compound  space group  system  lab value  theory  remark  result
In2PSb  R3m  (11-20) surface, 6.6 Å film  -  PBE+D3(BJ)  doubtful: it includes the strain energy of another functional's geometry  surface energy σ 0.60 J m⁻²
BeSnAs2  R3m  (11-20) surface, 7.9 Å film  -  DFT-PBEsol  doubtful: it includes the strain energy of another functional's geometry  surface energy σ 0.71 J m⁻²
cubic intermetallic Rh2Bi  Fm-3m  Al-on-Bi substitution, substituted fraction x = 1/8  -  DFT-PBEsol  -  mean density of states in a window of roughly ±0.4 eV centred on EF 0.698 states/eV per atom
SrCu4As2  No. 166  -  a = 4.203, c = 23.452 Å (diffraction)  DFT (r2SCAN)  -  unit-cell edge length a 4.158 Å; c-axis length 23.61 Å